formula & space group & case & functional & remark & result & lab value \\
\hline
LiTl2TiCl6 & R-3 & neutral Li vacancy, 40-atom cell, from the pure elements & PET-OMat-S (machine-learned potential) & - & defect formation enthalpy ΔH_f 1.6 eV & - \\
Rb4IrO4 & I4/m & - & DFT-r2SCAN & not the ground state; doubtful & calculated E_gap (HOMO-LUMO) 0.917 eV & - \\
Pt2AgSe4 & I41/amd & point defect Ir(Pt), 1 out of 8 & DFT-HSE06 & - & substitutional energy -0.8 eV & - \\
Sc2SbSe(11-20) & R-3m & film thickness 9.9 Å & EV93 & - & E_vac − E_F 3.2 eV & - \\
monoclinic Ba2BiSbO6(010) & - & film thickness 12.0 Å & DFT (LDA) & - & VBM depth below vacuum 5.2 eV & - \\
TaNb2Mo3(110) & P4/mmm & film thickness 6.8 Å & DFT (LDA) & - & E_vac − E_F 4.5 eV & - \\
SrTl2SnCl6 & R3 & point defect Sr(Tl)[0] (site 2 of 2), 30 atoms per supercell & GW (G₀W₀@r2SCAN) & doubtful & calculated largest spacing between adjacent energy levels near the Fermi level 2.736 eV & - \\
Zr3C2O(010) & C2/m & film thickness 4.9 Å & BEEF-vdW & - & electronic DOS in a window of about ±0.2 eV centered on the Fermi energy 0.364 states/eV per atom & - \\
V6RuCo & Pm-3 & point defect Cu(Co), 1 out of 4 & DFT-r2SCAN & - & substitutional energy 0.6 eV & - \\
ScHfRhZn & P4mm & - & optPBE-vdW & - & electronic DOS in a window of about ±0.2 eV centered on the Fermi energy 0.810 states/eV per atom; ⟨v_F⟩ 3.165 10⁵ m/s & - \\
ZrSn2S4Se2 & C2/m & sheet, layer number N = 1 & r2SCAN+rVV10 & - & VBM depth below vacuum 6.6 eV & - \\
ScIn2AlO6 & C2/m & point defect As(O) (3-fold site), 1 out of 24 & DFT-r2SCAN & - & total spin magnetic moment of the cell 1 μB; largest single-site spin moment (m_max) 0.333 μB & - \\
V2FePt5 & Cmmm & - & MACE-MPA-0 (machine-learned potential) & - & formation energy from the elements -0.5 eV/atom & - \\
Na4UO5(001) & I4/m & film thickness 6.9 Å & HISS+SOC & - & calculated energy band gap 4.1 eV & - \\
orthorhombic PtSi & Pnma & - & DFT-r2SCAN & - & formation energy from the elements -0.7 eV/atom & formation enthalpy -120 kJ/mol (298.15 K) \\
BaTe & Pm-3m & neutral Te vacancy, 32-atom cell, Ba-rich & TPSS & doubtful: it includes the strain energy of another functional's geometry & defect formation enthalpy ΔH_f 0.0 eV & - \\
Ti2Cr2C3 & C2/m & (110) surface, 11.3 Å film & DFT-HSE06 & doubtful: it includes the strain energy of another functional's geometry & surface energy per unit area 3.0 J/m^2 & - \\
Hf3Si & I4/mmm & point defect V(Hf)[0] (site 2 of 2), 36 atoms per supercell & DFT-PBEsol & - & electronic DOS in a window of about ±0.4 eV centered on the Fermi energy 0.854 states/eV per atom & - \\
Na2CdSnS4(100) & I-4 & film thickness 16.1 Å & PET-OMat-S (machine-learned potential) & - & surface energy per unit area 0.3 J/m^2 & - \\
chalcopyrite CdSnAs2 & - & point defect Zn(Cd), 1 out of 8 & B1WC & doubtful & calculated largest spacing between adjacent energy levels near the Fermi level 0.592 eV; calculated E_gap (HOMO-LUMO) 0.592 eV & undoped CdSnAs2 (I-42d): band gap 0.26 eV \\
Ru2Si & Pnma & point defect Cd(Ru) (site 2 of 2), 1 out of 16 & SG4 & - & electronic DOS in a window of about ±0.4 eV centered on the Fermi energy 0.772 states/eV per atom & - \\
Sc2ZnAl3 & P63/mmc & point defect Cu(Zn), 1 out of 6 & r2SCAN+D3(BJ) & - & substitutional energy -0.1 eV & - \\
CrPt6Cu & Fm-3m & point defect Cr(Cu)[0], 32-atom simulation cell, with respect to the elemental phases & DFT-PBEsol & - & defect formation enthalpy ΔH_f -0.8 eV & - \\
α-SrSiO3 & - & point defect Na(Sr) (site 2 of 2), 1 out of 6 & SevenNet-0+D3(BJ) (machine-learned potential) & - & substitutional energy 4.9 eV & - \\
In4GaP3As2(100) & Imm2 & film thickness 6.2 Å & PET-OMAD-S (machine-learned potential) & - & surface energy per unit area 0.7 J/m^2 & - \\
Zn2Sn2P3Sb & C2 & - & GW (G₀W₀@r2SCAN) & - & calculated largest spacing between adjacent energy levels near the Fermi level 0.875 eV; calculated E_gap (HOMO-LUMO) 0.875 eV & - \\
Ta7VC8 & P-1 & - & r2SCAN+SOC & - & electronic DOS in a window of about ±0.4 eV centered on the Fermi energy 0.341 states/eV per atom & - \\
SnZrO3 & R-3 & sheet, layer number N = 1 & DFT (LDA) & - & calculated direct band gap 3.252 eV & - \\
CuHg2BS4 & I-4 & point defect Zn(Hg) (site 1 of 2), 1 out of 8 & DFT-PBEsol & - & substitutional energy -1.2 eV & - \\
V3Ag2(110) & I4/mmm & film thickness 6.4 Å & DFT-r2SCAN & - & average nearest-neighbor distance 2.538 angstrom; vertical distance between the film's topmost and bottommost nuclei 4.278 angstrom; closest atom–atom distance 2.378 angstrom & - \\
Pt5Al & C2/m & (100) surface, 17.2 Å film & HISS & - & electronic DOS in a window of about ±0.2 eV centered on the Fermi energy 0.514 states/eV per atom & - \\
Ti4IrAu & P4/mmm & - & PET-MAD-S 1.6 (machine-learned potential) & - & mean atomic volume 16 A^3/atom & - \\